How well do first-principles methods describe Na2CuP2O7 (P21/c)?

Volume
- calculated, r2SCAN+U: 12.54 Å³/atom
- calculated, r2SCAN: 12.54 Å³/atom
- experiment: 12.65 Å³/atom (diffraction)